rhombohedral BN | hybrid DFT (HSE06) | computed bandgap energy: 5.36 eV [experiment: optical gap = 5.95 eV (3-layer polytype, 8 K, micro-photoluminescence)]
LiAu in P2_13 | PET-MAD-S 1.6 (machine-learned potential) | average volume per atom: 15.4 Å3/atom